When TiSn3S7Se in No. 160 is calculated with WC, the calculated direct gap Eg,dir is 0.472 eV. We ran DFT-HSE06 on AgCuZnGeTe4 in No. 82 (ε_biax = +2% in the (001) plane) (remark: doubtful) and found that its calculated bandgap is 0.31 eV. When Pd2BiTe3 in P-3m1 is calculated with SG4, the density of states within about 0.4 eV of the Fermi energy is 0.483 states/eV per atom. Experimentally, CaGe2O5 (P-1) has a volume of 11.35 Å³/atom (diffraction). When triclinic CaGe2O5 is calculated with PET-OMat-S (machine-learned potential), the mean atomic volume is 11.9 Å³/atom. We ran AM05 on CsBe4As3 in No. 123 and found that its mean atomic volume is 18.5 Å³/atom. When Tl2RbAsF6 in Fm-3m (on the lattice of Cs2RbAsF6) is calculated with evGW@r2SCAN, the calculated bandgap is 5.20 eV. We ran DFT-r2SCAN on BaAl2Zr2O8 in No. 147 and found that its mean atomic volume is 17.8 Å³/atom. When platinum pernitride in No. 205 is calculated with rev-vdW-DF2, the calculated direct gap Eg,dir is 2.011 eV. When SnZrO3 in No. 38 (ε_biax = +1% in the (010) plane) is calculated with DFT-HSE06, the effective mass of electrons is 0.37 m_0. We ran DFT-PBEsol on Hg3Zn3SSe5 in No. 156 and found that its ΔHf is -0.40 eV/atom. We ran WC on CrPt5As in P4/mmm and found that its density of states within about 0.2 eV of the Fermi energy is 0.836 states/eV per atom, its spin polarization around the Fermi energy is 76.55 % and its maximum site-projected spin moment is 2.887 Bohr magnetons. When TaMnAl2 in No. 123 is calculated with DFT-PBEsol, the density of states within about 0.2 eV of the Fermi energy is 0.527 states/eV per atom, the spin polarization around the Fermi energy is -31.61 %, the G_Hill is 80.14 GPa, the Hill-averaged Young's modulus is 205.0 GPa, the c11 is 325.0 GPa and the c12 is 65.15 GPa. Experiment gives VPt3 (phase not stated) at ambient pressure an ordered moment of 1 μB (for V, 1.7 K, atomically ordered). We ran DFT-r2SCAN on L12 VPt3 (under an applied pressure of 3 GPa) and found that its density of states within about 0.2 eV of the Fermi energy is 0.910 states/eV per atom, its spin polarization around the Fermi energy is 60.30 % and its maximum site-projected spin moment is 1.604 Bohr magnetons. We ran PET-OMAD-S (machine-learned potential) on Sr2IrPt3Al4 in P-4m2 and found that its ΔHf is -0.89 eV/atom. We ran rVV10 on C10H12P2O4 in No. 2 and found that its effective mass of electrons is 1.65 m_0. When InHOSe in No. 11 is calculated with DFT-PBEsol, the G_Hill is 13.76 GPa, the Hill-averaged Young's modulus is 37.39 GPa, the Poisson's ratio from the Hill-averaged bulk and shear moduli is 0.358, the longitudinal sound speed in the polycrystalline material is 3.454 km/s and the S-wave velocity of the polycrystalline material is 1.624 km/s. When MnNiV2O7 in No. 5 is calculated with r2SCAN+rVV10 (remark: not the ground state), the net magnetization is 0.64 μB per atom. We ran DFT-HSE06 on Zn8AlGa in C2/m (remark: doubtful: it relaxed to a cell whose proportions differ from the given one's by over 8%) and found that its calculated bandgap is 0.00 eV. When scandium(III) selenide in No. 70 is calculated with PET-OMAD-S (machine-learned potential), the mean atomic volume is 23.2 Å³/atom. We ran HSEsol on Ta5WRu4 in P4/mmm and found that its min. optical phonon freq. at Γ (imag. as negative) is 52.82 cm⁻¹. We ran DFT-r2SCAN on Nb3CrAl2C2 in No. 156 and found that its c33 is 304.7 GPa, its c44 is 147.9 GPa, its Poisson's ratio from the Hill-averaged bulk and shear moduli is 0.233, its longitudinal sound speed in the polycrystalline material is 7.478 km/s, its S-wave velocity of the polycrystalline material is 4.415 km/s and its Debye characteristic temperature from elastic data is 609.0 K. We ran BEEF-vdW on SrNi2O3 in No. 65 and found that its ΔHf is -1.47 eV/atom. When C10H4N2S2 in No. 2 (ε_biax = +0.5% in the (010) plane) is calculated with HSE06+D3, the calculated direct gap Eg,dir is 3.004 eV and the reciprocal of the direction-averaged inverse hole effective mass is 2.026 m_0. When Cs2La2SSe3 in No. 156 is calculated with DFT-r2SCAN, the c13 is 20.28 GPa, the c33 is 60.04 GPa, the c44 is 18.42 GPa, the Poisson's ratio from the Hill-averaged bulk and shear moduli is 0.265, the longitudinal sound speed in the polycrystalline material is 3.557 km/s and the S-wave velocity of the polycrystalline material is 2.013 km/s. We ran TM on W3MoCu2Al10 in P4/mmm (-0.5% biaxial strain in the (001) plane) (remark: doubtful: the average over energy may be far from the value at the Fermi level itself, and can even change the other way) and found that its density of states within about 0.4 eV of the Fermi energy is 0.157 states/eV per atom. We ran PET-OMAD-S (machine-learned potential) on AgCuHgSnS4 in No. 82 and found that its ΔHf is -0.29 eV/atom. When Zr3Pt2NiGe3 in No. 156 (same cell size and shape as Ti3Pt2NiGe3) is calculated with DFT-HSE06, the calculated direct gap Eg,dir is 1.886 eV and the reciprocal of the direction-averaged inverse hole effective mass is 0.512 m_0. We ran DSH on KAg3HgC6N6 in No. 149 and found that its calculated direct gap Eg,dir is 5.814 eV. We ran DFT-PBEsol on RhCo7 in No. 225 (remark: doubtful) and found that its density of states within about 0.2 eV of the Fermi energy is 1.169 states/eV per atom. We ran PET-OMat-S (machine-learned potential) on LuSc5SiSe3S2 in No. 8 and found that its bulk modulus is 81 GPa. We ran DFT-PBEsol on Cd2HgZn2Te5 in No. 160 (remark: doubtful: the gap is so narrow that the bands may be inverted) and found that its effective mass of electrons is 0.03 m_0. We ran DFT-r2SCAN on LaPdSi2 in Cmcm (+2.25% biaxial strain in the (001) plane) and found that its a-axis lattice constant is 4.448 Å, its b is 17.47 Å, its unit-cell parameter c is 4.159 Å, its calculated density is 6.196 g cm⁻³, its ⟨dNN⟩ is 2.643 Å and its shortest Si nearest-neighbour distance is 2.436 Å.